When Sr2PbMgNb2O9 in P-3m1 (at 10 GPa) is calculated with PBE, the lattice parameter a is 5.603 Å, the lattice constant c is 6.863 Å, the density is 6.555 g/cm³, the average nearest-neighbour interatomic distance is 2.116 Å, the minimum first-shell coordination distance d_min of Mg is 2.001 Å and the maximum distance from Mg to its first-shell neighbors is 2.001 Å.
We ran r2SCAN on Au3CuSn4 in P2/m (+3% uniaxial strain along [001], other dimensions held) and found that its DOS within ~0.2 eV of EF is 0.329 states/eV per atom, its strain energy is 5.902 meV/atom and its uniaxial normal stress (compression negative) is 2.973 GPa.
We ran PET-OMAD-S (machine-learned potential) on Mo6GaBi in Pm-3 and found that its longitudinal sound velocity vl (polycrystalline) is 5.763 km s⁻¹, its S-wave velocity of the polycrystalline material is 3.145 km s⁻¹ and its ΘD (elastic) is 415.3 K.
When RbCu4S3 in P4/mmm is calculated with PET-OMat-S (machine-learned potential), the atomic volume is 18 Å3/atom.
We ran PET-MAD-S 1.6 (machine-learned potential) on LiCaAlP2 in Pmmm (-1.5% biaxial strain in the (001) plane) and found that its strain energy is 1.981 meV/atom and its average of the two in-plane principal stresses (tension taken as positive) is -0.890 GPa.
When TiTa2NbC4 in R3m is calculated with PET-MAD-S 1.6 (machine-learned potential) (remark: without LO-TO splitting), the maximum zone-center phonon frequency (no LO-TO splitting) is 651 cm^-1.
We ran MACE-MPA-0+D3(BJ) (machine-learned potential) on PbGeSi2O8 in C2 (remark: without LO-TO splitting) and found that its maximum zone-center phonon frequency (no LO-TO splitting) is 1030 cm^-1.
When InNbC2 in P6_3mc is calculated with RPBE, the electron band mass is 0.47 mₑ.
We ran rSCAN on a sheet of Co2AsI and found that its DOS within ~0.2 eV of EF is 0.923 states/eV per atom.
When CuAu-ordered InGaSb2 (-0.8% uniaxial strain along [100]) is calculated with PBEsol, the theoretical Eg is 0.0 eV. As measured, unstrained Ga0.5In0.5Sb (alloy, F-43m) has a band gap of 0.43 eV.
We ran MACE-MPA-0+D3(BJ) (machine-learned potential) on PbSiCl6 in P312 and found that its atomic volume is 31 Å3/atom.
When Y2InGaO6 in P-6m2 (+2% uniaxial strain along [11-20]) is calculated with PBEsol, the electron band mass is 0.37 mₑ.
We ran MACE-MPA-0 (machine-learned potential) on Cu2CdSiO4 in P-3m1 and found that its arithmetic mean of the Voigt and Reuss shear moduli is 30.52 GPa, its Young's modulus (Voigt–Reuss–Hill average) is 84.05 GPa, its elastic stiffness constant C11 is 121.7 GPa, its elastic stiffness constant C12 is 75.06 GPa, its elastic stiffness constant C13 is 108.9 GPa and its elastic stiffness constant C33 is 340.1 GPa.
When PdNi in R-3m is calculated with WC, the magnetization M is 0.5 Bohr magnetons per atom.
When beta-carborundum (+1% biaxial strain in the (111) plane) is calculated with EDIP (force field), the atomic volume is 11 Å3/atom. Measurements on unstrained SiC (F-43m) find a volume of 10.35 Å³/atom (diffraction).
We ran PBEsol on Co5Pd2 in C2/m and found that its lattice parameter a is 8.424 Å, its b-axis lattice constant is 2.580 Å, its lattice constant c is 7.571 Å, its density is 10.28 g/cm³, its average nearest-neighbour interatomic distance is 2.448 Å and its angle β between the conventional lattice vectors a and c is 94.51 deg.
When Li2Co3TaO8 in R-3m (+1% uniaxial strain along [0001]) is calculated with PBEsol, the lattice parameter a is 5.756 Å, the lattice constant c is 14.01 Å, the density is 6.193 g/cm³, the average nearest-neighbour interatomic distance is 1.908 Å, the minimum first-shell coordination distance d_min of O is 1.898 Å and the maximum distance from O to its first-shell neighbors is 2.014 Å.
We ran PBE on MnCoP in Pnma (-1.5% biaxial strain in the (001) plane) and found that its magnetization M is 1.0 Bohr magnetons per atom. In experiments on unstrained MnCoP (Pnma), the saturation moment per atom is 1 μB (approximate).
When NbW2MoO8 in Cmmm is calculated with PBE, the density is 8.240 g/cm³, the average nearest-neighbour interatomic distance is 2.001 Å, the lattice parameter a is 7.009 Å, the b-axis lattice constant is 7.064 Å, the lattice constant c is 5.573 Å and the average of the 6 shortest interatomic distances from the Mo site is 2.074 Å.
When Sb2FeGaO6 in R3 is calculated with WC, the electron band mass is 6.29 mₑ.
When HfZrGe2O8 in P2 is calculated with r2SCAN, the electron band mass is 0.50 mₑ.
We ran HSE03 on a sheet of Ga3As2N (on the lattice of Ga3P2N) and found that its CBM depth below vacuum is 3.2 eV.
When wolfram (W) is calculated with WC (remark: doubtful), the DOS within ~0.2 eV of EF is 0.471 states/eV per atom.
We ran r2SCAN on WMoO6 in P2_1 (+2.25% uniaxial strain along [100], other dimensions held) and found that its average nearest-neighbour interatomic distance is 1.779 Å, its minimum first-shell coordination distance d_min of W is 1.759 Å and its maximum distance from W to its first-shell neighbors is 2.266 Å.